Simulation summary

Buckingham (force field) run on O₂Ti (P3₂21), biaxially strained by -1.6% in the (0001) plane (remark: without LO-TO splitting) finished: top zone-centre optical mode = 932 1/cm; vs measured: unstrained O2Ti (rutile, P42/mnm): highest zone-centre phonon = 826 cm⁻¹ (B2g, highest Raman-active mode)
r²SCAN run on epsilon-FeSi finished: atomic volume = 10.7 Å³ per atom
PET-OMat-S (machine-learned potential) run on Al₂AsB₂P₃ (Amm2) (remark: without LO-TO splitting) finished: top zone-centre optical mode = 651 1/cm
PBEsol run on Ir₂PdPtSi₄ (Pm), biaxially strained by -3.6% in the (001) plane finished: atomic volume = 13.8 Å³ per atom
PBEsol run on Co₃PdPt₂ (P4/mmm), uniaxial strain ε = +0.8% along [110] finished: DOS within ~0.2 eV of EF = 1.153 states/eV per atom, spin polarisation near the Fermi level = -68.65 %, highest spin magnetic moment among all atomic sites = 1.851 Bohr magnetons, uniaxial stress (tension positive) = 1.696 GPa
PBE run on NbNiP (Pnma) finished: E_f = -0.85 eV per atom
PBEsol run on kagome FeGe, magnetic ordering: ferromagnetic finished: atomic volume = 13.9 Å³ per atom; vs measured: FeGe (P213): volume = 12.89 Å³/atom (diffraction)
PBEsol run on AlCNi₃ (Pm3̄m), with the lattice vectors of MgCNi₃ finished: DOS within ~0.2 eV of EF = 0.450 states/eV per atom, highest spin magnetic moment among all atomic sites = 0.000 Bohr magnetons